Simulation summary

At the LDA level, Al3GaO6 [R-3] ((0001) biaxial strain, ε = -1%) shows a ΔE vs. the undeformed cell of 3.086 meV/atom and an average in-plane stress (σxx + σyy)/2 (tensile > 0) of -5.592 GPa.
According to LDA, SnAg2Li [P4_2/mmc] (remark: doubtful: it includes the strain energy of another functional's geometry) has a total energy with respect to the Fm-3m-ordered phase of 96.63 meV/atom.
According to PET-MAD-S 1.6+D3(BJ) (machine-learned potential), 4H-SiC [P63mc] (-0.5% biaxial strain in the (10-10) plane) has a ΔE vs. the undeformed cell of 0.890 meV/atom and an average in-plane stress (σxx + σyy)/2 (tensile > 0) of -2.706 GPa.
According to PET-OMat-S (machine-learned potential), Ni2PrSi3 [P6/mmm] (remark: without LO-TO splitting) has a maximum zone-center phonon frequency (no LO-TO splitting) of 390 1/cm.
According to PET-OMAD-S (machine-learned potential), W2NbMo2C5 [R-3m] (pressurized to 10 GPa) has an average volume per atom of 10 Å³ per atom.
At the GW (G₀W₀@PBE) level, TiS3 [P21/m] shows a calculated energy gap of 1.0 eV. In experiments on it, the band gap is 1.3 eV.
According to r2SCAN, AlScIn2O6 [P-6m2] (remark: doubtful: it includes the strain energy of another functional's geometry) has a heat of formation of -2.7 eV per atom.
At the PBEsol level, CoRuSi4 [R-3m] (pressurized to 10 GPa) shows an average volume per atom of 13 Å³ per atom.
At the PBE+D3(BJ) level, CuCoSb6 [Pmn2_1] shows a longest Co bond length in the first coordination shell of 2.688 angstrom.
At the PBEsol level, ScInN2 [C2/m] (+2% biaxial strain in the (001) plane) shows a longest In bond length in the first coordination shell of 2.378 angstrom and a relative change in the (001) interplanar spacing of -1.167 %.
At the PBE level, Ti3C2 [R3m] ((0001) biaxial strain, ε = +1%) shows an average volume per atom of 12 Å³ per atom.
According to GFN1-xTB (tight binding), Ge2C3 [R3m] ((0001) biaxial strain, ε∥ = -2.25%, ε⊥ = 0) has a N(E) within ~0.2 eV of EF of 0.131 states/eV per atom.
According to PET-OMAD-S (machine-learned potential), Nb2Zr2SrBa3O12 [I4mm] has an average volume per atom of 14 Å³ per atom.
At the PBE level, Fe2RuScO6 [R3] (remark: doubtful) shows a D_calc of 5.447 g/cm3, an average nearest-neighbour interatomic distance of 1.970 angstrom, a cell parameter a of 5.115 angstrom, a c lattice constant of 14.28 angstrom and a ⟨d⟩ from the Sc site to its 6 NNs of 2.118 angstrom.
According to PBE, NbTaK2O6 [P4mm] (uniaxial strain ∥ [100]: +0.75%) has a calculated lowest direct band-gap energy E_dir of 2.361 eV.
According to HSE06@PBE, WHfSi2O8 [Imm2] (-1% biaxial strain in the (001) plane) has a calculated lowest direct band-gap energy E_dir of 1.663 eV.
At the PBEsol level, GaIn2PSb2 [Imm2] shows a heat of formation of -0.1 eV per atom.
At the PBEsol level, Zr2TiO6 [I4/mmm] shows a D_calc of 5.855 g/cm3, an average nearest-neighbour interatomic distance of 2.145 angstrom, a cell parameter a of 3.519 angstrom, a c lattice constant of 14.95 angstrom and a ⟨d⟩ from the Ti site to its 8 NNs of 2.122 angstrom.
According to GLLB-SC, SnSrSe2 [P4/mmm] has a calculated energy gap of 0.4 eV.
At the PBE level, gamma-TiCu [P4/nmm] (remark: doubtful: it includes the strain energy of another functional's geometry) shows a heat of formation of -0.1 eV per atom. When TiCu (P4/nmm) is measured, the formation enthalpy is -22.25 kJ/mol (calorimetry).
At the PBEsol level, SnZnN2 [R-3m] shows a hole effective mass mh* harmonically averaged over directions of 0.626 m0.
According to PBEsol, Sn7C [Amm2] has an average volume per atom of 29 Å³ per atom.
According to PET-OMat-S (machine-learned potential), PdNiSi2 [P2_1] has an arithmetic mean of the Voigt and Reuss shear moduli of 22.71 GPa and an E_VRH of 65.00 GPa.
According to r2SCAN+D4, In2PAs [P3m1] has a wavenumber of the lowest-lying optical phonon at the Brillouin zone centre (negative if imaginary) of 49.87 1/cm.
According to revPBE+D3(BJ), SnGe3 [P3m1] ((11-20) biaxial strain, ε = +1.5%) has a calculated energy gap of 0.0 eV.
At the rev-vdW-DF2 level, SnVS2Se2 [P3m1] (remark: doubtful) shows a N(E) within ~0.2 eV of EF of 0.279 states/eV per atom and a spin polarisation of the electronic states near the Fermi level of 66.42 %.
According to r2SCAN, In2YN3 [P-3m1] (in the unit cell of YSc2N3) has a c33 of 404.5 GPa, a c44 of 104.5 GPa, a Poisson's ratio (Voigt–Reuss–Hill average) of 0.281, a longitudinal sound speed in the polycrystalline material of 7.018 km s⁻¹, a transverse sound velocity vt of the polycrystalline aggregate of 3.874 km s⁻¹ and a Debye temperature from elastic constants of 554.4 K.
At the EAM (force field) level, AlTi [P-6m2] ((0001) biaxial strain, ε∥ = +2%, ε⊥ = 0) (remark: without LO-TO splitting) shows a maximum zone-center phonon frequency (no LO-TO splitting) of 387 1/cm.
According to rev-vdW-DF2, HgF [P6_3mc] has an average volume per atom of 18 Å³ per atom. In the lab, HgF (I4/mmm) shows a volume of 18.25 Å³/atom (diffraction).
At the MACE-MPA-0 (machine-learned potential) level, LiLa2ZnTl2 [P-6m2] shows a bulk elastic modulus of 37 GPa.
At the LDA level, BN [P-6m2] (uniaxial strain ∥ [11-20]: +0.5%) (remark: without LO-TO splitting) shows a maximum zone-center phonon frequency (no LO-TO splitting) of 1416 1/cm. Experiment gives unstrained BN (hexagonal, P63/mmc) a highest zone-centre phonon of 1370 cm⁻¹ (Lorentz oscillator parameters from literature infrared data).
At the GFN1-xTB (tight binding) level, rutile TiO2 [P42/mnm] (-0.75% uniaxial strain along [001]) shows an average volume per atom of 9 Å³ per atom. When unstrained TiO2 (P42/mnm) is measured, the volume is 10.41 Å³/atom (diffraction).